crystal, space group, system, functional, formation energy from the elements [eV/atom], experiment
ZnAl₂S₄, I-4, NSP calculation, r2SCAN+rVV10, -1.20, -
NaAgSe, P4/nmm, -, DFT (r2SCAN), -0.75, -
Ge₃MoN₃, P6₃/mmc, -, DFT (r2SCAN), 0.25, -
Au₂HfO₅, P1, -, DFT (r2SCAN), -1.45, -
TlMg₂OsO₆, P-31c, -, hybrid DFT (HSE06), -1.57, -
Y₂ZrN₂S₂, P2/m, -, r2SCAN+rVV10, -2.16, -
AuAl₅Si₄, Pmm2, -, DFT (r2SCAN), -0.09, -
TaO2(NO3), I4/m, -, r2SCAN+rVV10, -1.64, -
SbAsTe₂Se, Pnma, -, r2SCAN+rVV10, -0.11, -
Fe₂GeO₅, P-1, -, hybrid DFT (HSE06), -1.72, -
Sc₂Sn₃N₄, R3m, -, r2SCAN+rVV10, -0.93, -
Hf₃O₅, P2₁, -, DFT (r2SCAN), -3.52, -
NiFe₂O₄, C2/m, -, r2SCANh, -1.75, "NiFe2O4 (alloy, Fd-3m): formation enthalpy -1071 kJ/mol (298.15 K, assessed experimental thermochemistry)"
In₂SiSe₅, Pc, -, r2SCAN+rVV10, -0.60, -
Hf₆MnSb₂, P-62m, -, DFT (r2SCAN), -0.43, -
Mo₃Mn, Pm-3n, -, DFT (r2SCAN), 0.06, -
Sr₂AlSbO₅, P-1, -, DFT (r2SCAN), -2.76, -
TiRu₂P₃, P2₁/c, NSP calculation, r2SCAN+rVV10, -0.84, -
Au₂HfS₃, P1, -, r2SCAN+rVV10, -0.89, -
KSrTiOsO₆, F-43m, -, r2SCAN+U, -2.50, -
SrV3In5, P-1, -, DFT (r2SCAN), -0.20, -
Ga₂ZrO₃, P-3, -, DFT (r2SCAN), -2.07, -
Cr₅Si₃, P6₃/mcm, -, DFT-PBEsol, -0.30, Cr5Si3 (I4/mcm): formation enthalpy -211.4 kJ/mol (298 K)
Hf₂SnO₆, Pbcn, -, r2SCAN+rVV10, -3.19, -
Co₃Cu₄, I4/mmm, -, DFT (r2SCAN), 0.05, -
NbCuAu₃As₃, P-6m2, -, r2SCAN+rVV10, -0.01, -
Ti3Cu3Sb4, Cmcm, -, r2SCAN+rVV10, -0.23, -
YRhZnSi, I4₁/amd, -, DFT (r2SCAN), -0.90, -
Cu₃IrO₅, P2₁, -, DFT (r2SCAN), -0.78, -
Ca7LaCo8N8, P-4m2, -, DFT (r2SCAN), -0.72, -
CuThNTe, P4/nmm, -, DFT (r2SCAN), -1.31, -
Ta₂RhZn, P4/nmm, -, DFT (r2SCAN), -0.36, -